At the r²SCAN level, NaNCO in R3m, No. 160 shows a mean electron mass of 0.63 electron masses.
In the lab, HgS (sphalerite, F-43m) at ambient pressure shows a = 5.852 Å (298 K). In the lab, HgS (β (black), F-43m) at ambient pressure shows a density of 7.73 g/cm³ (powder). At the PBEsol level, beta-HgS in F-43m (at 1 GPa) shows a lattice constant a of 5.858 Å, a density of 7.689 g/cm³, a mean distance to the nearest neighbour of 2.536 Å, a shortest distance from Hg to its first shell of neighbours of 2.536 Å, a longest distance from Hg to its first shell of neighbours of 2.536 Å and a change in volume of -1.583 %.
According to PET-OMAD-S (machine-learned potential), NaCl-type ZrB has a longitudinal speed of sound in a polycrystal of 6.441 km/s, a transverse speed of sound in a polycrystal of 3.715 km/s and an elastic Debye temperature of 504.8 K.
According to r²SCAN, AgAuSn in R3m, No. 160 has a density of states within about 0.2 eV of the Fermi level of 0.309 states/eV per atom and a mean Fermi velocity of 9.445 10⁵ m/s.
In the lab, TiB2 (P6/mmm) shows a volume of 8.55 Å³/atom (diffraction). According to PET-OMAD-S (machine-learned potential), AlB2-type TiB2 has a volume of 8 Å³ per atom.
At the PBEsol level, C15 Laves phase BaRh2 shows a density of states within about 0.2 eV of the Fermi level of 1.289 states/eV per atom, a Drude plasma energy (mean over directions) of 3.798 eV and a resistivity times mean free path, ρλ (mean over directions) of 9.705 10⁻¹⁶ Ω m².
At the PBEsol level, B2 RhAl in Pm-3m, No. 221 (-1% uniaxial strain along [111]) shows a resistivity times mean free path, ρλ (in the basal plane) of 16.77 10⁻¹⁶ Ω m², a resistivity times mean free path, ρλ (along c) of 17.13 10⁻¹⁶ Ω m², an energy relative to the unstrained cell of 1.327 meV/atom and a uniaxial stress, positive in tension of -3.220 GPa.
According to r²SCAN, face-centered cubic Ir has a density of states within about 0.2 eV of the Fermi level of 0.880 states/eV per atom and a mean Fermi velocity of 8.147 10⁵ m/s.
When ZnSe (zincblende, F-43m) is measured, the electron mass is 0.17 m_e (300 K, density-of-states). At the PBE level, wurtzite ZnSe shows a mean electron mass of 0.09 electron masses.
According to PET-OMAD-S (machine-learned potential), InBSb2 in P-4m2, No. 115 has a shear modulus (Hill average) of 26.99 GPa, a Young's modulus (Hill average) of 70.70 GPa, an elastic constant C11 of 84.01 GPa, an elastic constant C12 of 42.08 GPa, an elastic constant C13 of 51.91 GPa and an elastic constant C33 of 105.1 GPa.
According to PET-MAD-S 1.6 (machine-learned potential), Au2S in Pn-3m has a shear modulus (Hill average) of 5.40 GPa, a Young's modulus (Hill average) of 15.80 GPa, an elastic constant C11 of 73.34 GPa, an elastic constant C12 of 67.43 GPa, an elastic constant C44 of 8.08 GPa and a Poisson's ratio (Hill average) of 0.462.
According to PET-OMAD-S (machine-learned potential), half-Heusler TiRhSb has a bulk modulus of 135 GPa.